Calculated properties

We ran DFT (PBEsol) on tetragonal NaMgAs [P4/nmm] (uniaxial strain ∥ [100]: -1%) (remark: doubtful) and found that its mean electronic relative permittivity is 8.223 and its long-wavelength refractive index (mean over directions) is 2.868.
We ran DFT (PBE) on monoclinic Ba2LaNbO6 [C2/m] and found that its shortest distance from Ba to its first shell of neighbours is 2.732 Å and its longest distance from Ba to its first shell of neighbours is 2.855 Å.
When rhombohedral MgHfO3 [R32] is calculated with DFT (PBEsol), the lowest optical phonon at the zone centre (negative if imaginary) is 147.0 cm⁻¹, the mean electronic relative permittivity is 4.006, the long-wavelength refractive index (mean over directions) is 2.002 and the birefringence (extraordinary less ordinary index) is 0.040.
When delta′-NbN [P63/mmc] is calculated with MACE-MPA-0 (machine-learned potential), the elastic constant C44 is 182.5 GPa, the Poisson's ratio (Hill average) is 0.277, the longitudinal speed of sound in a polycrystal is 8.552 km/s, the transverse speed of sound in a polycrystal is 4.752 km/s and the elastic Debye temperature is 711.3 K. As measured, NbN (hexagonal epsilon-NbN, P63/mmc) has a Poisson's ratio of 0.272 (ceramic, 300 K, ultrasonic interferometry), a longitudinal speed of sound of 8.77 km/s (ceramic, 300 K, ultrasonic interferometry), a transverse speed of sound of 4.91 km/s (ceramic, 300 K, ultrasonic interferometry) and a Debye temperature of 738 K (ceramic, 300 K, from elastic constants, ultrasonic interferometry).
We ran WC on trigonal InB5P2Sb4 [P3m1] (lattice fixed to that of InB5As2Sb4) and found that its density of states within about 0.4 eV of the Fermi level is 0.081 states/eV per atom.
When orthorhombic Fe4PtNi3 [Cmmm] is calculated with MACE-MPA-0 (machine-learned potential), the bulk modulus is 182 GPa.
When zinc-blende GaN [F-43m] (+3% (001) biaxial strain) is calculated with Stillinger-Weber (force field), the energy relative to the unstrained cell is 20.21 meV/atom and the mean in-plane stress, positive in tension is 9.151 GPa.
We ran MACE-MPA-0 (machine-learned potential) on Na2TaNbO6 [C2] and found that its volume is 14 Å³/atom.
We ran r2SCAN meta-GGA on monoclinic Ni4SiGe3 [Pm] (+3% (010) biaxial strain) and found that its density of states within about 0.2 eV of the Fermi level is 0.334 states/eV per atom.
We ran HSE06@PBE on rhombohedral Cs2HF [R-3m] and found that its calculated band gap is 4.2 eV.
When tetragonal Au2HgSiTe4 [I-42m] is calculated with r2SCAN meta-GGA, the density is 7.605 g/cm³, the mean distance to the nearest neighbour is 2.644 Å, the lattice constant a is 6.353 Å, the lattice constant c is 12.26 Å and the mean distance from the Au site to its 4 nearest neighbours is 2.721 Å.
We ran rev-vdW-DF2 on tetragonal CaPbCl4 [P4/nmm] and found that its hole mass (harmonic mean over directions) is 1.843 m_e.
When orthorhombic Si2GeO6 [C222] (+3% (001) biaxial strain) is calculated with DFT (PBEsol), the mean electron mass is 0.53 m_e.
When triclinic Ge2BiSbTe5 [P1] (P1 ordering, 56% unlike pairs) is calculated with MACE-MPA-0 (machine-learned potential), the energy of formation is -0.1 eV/atom.
When rhombohedral ScInO3 [R3c] (under 3 GPa pressure) is calculated with DFT (PBEsol), the static permittivity is 16.
When tetragonal GeZrO4 [P-4m2] is calculated with TPSS, the lowest optical phonon at the zone centre (negative if imaginary) is -90.89 cm⁻¹.
We ran DFT (PBEsol) on tetragonal SnHfO3 [I4/m] and found that its mean electron mass is 0.41 m_e.
When wurtzite CdSe (+1.6% (11-20) biaxial strain) is calculated with PBE+D3(BJ), the lowest optical phonon at the zone centre (negative if imaginary) is 29.24 cm⁻¹.
We ran DFT (PBE) on monoclinic In3AlN3As [Pm] and found that its mean distance from the N site to its 4 nearest neighbours is 2.171 Å.
When Sb4Si3O12 [I-43d] is calculated with MACE-MPA-0 (machine-learned potential), the volume is 15 Å³/atom.
When monoclinic TaNbNi2Al4 [Cm] (under 2.5 GPa pressure) is calculated with DFT (PBEsol), the lattice constant a is 8.870 Å, the lattice constant b is 3.749 Å, the lattice constant c is 7.530 Å, the density is 7.304 g/cm³, the mean distance to the nearest neighbour is 2.634 Å and the shortest distance from Ta to its first shell of neighbours is 2.658 Å.
We ran DFT (PBE) on rhombohedral CdHgS2 [R3m] (+1.2% (0001) biaxial strain) and found that its energy relative to the unstrained cell is 1.939 meV/atom and its mean in-plane stress, positive in tension is 1.083 GPa.
When trigonal In3NAsSb [P3m1] is calculated with DFT-LDA, the density of states within about 0.4 eV of the Fermi level is 0.160 states/eV per atom.
We ran GFN1-xTB (tight binding) on monoclinic TaSi3C4 [Cm] and found that its density of states within about 0.2 eV of the Fermi level is 0.542 states/eV per atom.